First-principles data

crystal & symmetry & case & method & theoretical bandgap energy [eV] & experiment \\
\hline
N$_2$OTi$_2$ & I4/mmm & fixed Zr$_2$N$_2$O cell & r2SCAN+rVV10 & 1.09 & - \\
AlAsCdTe & R3m & - & DFT-PBEsol & 0.36 & - \\
Lu$_3$Ni$_4$Sb$_4$Y & P-43m & - & DFT-HSE06 & 0.39 & - \\
ordered In$_{0.75}$Al$_{0.25}$P & I-42m & -0.8% isotropic strain within the (100) plane & DFT-HSE06 & 2.01 & In0.75Al0.25P (alloy, P63mc): band gap 2.05 eV (nanostructure, 300 K, cathodoluminescence) \\
aluminum niobate (AlNbO$_4$) & I4$_1$md & fixed GaNbO$_4$ cell & DFT-HSE06 & 3.59 & - \\
Ba2Zn2GeSn & P-6m2 & - & WC & 0.00 & - \\
Ti3Al5 & Pmm2 & - & DFT-HSE06 & 0.00 & - \\
312 MAX phase C$_2$SnTi$_3$ & - & - & SCAN+rVV10 & 0.00 & - \\
TaRuNiCu & Pmmm & -2.4% biaxial strain in the (001) plane & HISS & 0.00 & - \\
CdHg$_2$Se$_5$Zn$_2$ & I-4m2 & -1% isotropic strain within the (001) plane & DFT-HSE06 & 0.94 & - \\
A15 Mo3Si & Pm-3n & - & DFT-PBEsol & 0.00 & band gap 0 eV (a metal, no gap) \\
tin dioxide (SnO$_2$) & I-4 & - & DFT-r2SCAN & 2.88 & SnO2 (phase not stated): band gap 3.5 eV (approximate value, undoped n-type) \\
AgIn & Pmma & - & HSEsol+SOC & 0.00 & - \\
AlNbTi & P6$_3$/mmc & shear strain of +3.6% between the [11-20] and [1-100] directions & r2SCAN+SOC & 0.00 & - \\
Ca$_2$N$_4$TiZr & P2/m & P = 4 GPa & GW (G0W0 from r2SCAN) & 0.92 & - \\
Cd3HgS2Se2 & R3m & +3.38% shear strain between [0001] and [11-20] & TASK & 1.21 & - \\
Cd2SnO4 & Pbam & +1.2% shear strain between [001] and [010] & DFT-HSE06 & 2.09 & - \\
potassium pentafluoroaluminate (K$_2$AlF$_5$) & P4/mmm & - & r2SCANh & 8.48 & - \\
Pt$_2$SrYZn & F222 & - & DFT-HSE06 & 0.00 & - \\
BaPb2V6O18 & C2 & +4.5% shear strain between [001] and [010] & AM05 & 2.68 & - \\
Cd$_2$Hg$_2$Se$_3$Te & Pm & - & PBEsol+D3(BJ) & 0.00 & - \\
C$_2$CdGeTi$_4$ & P-6m2 & - & BEEF-vdW & 0.00 & - \\
AgTi$_3$ & Pm-3n & biaxially strained by -3% in the (001) plane, cell otherwise fixed & DFT-HSE06 & 0.00 & - \\
Au2ZnSiS4 & Pmn21 & -3.6% biaxial strain in the (001) plane, other dimensions held & r2SCAN0 & 3.30 & - \\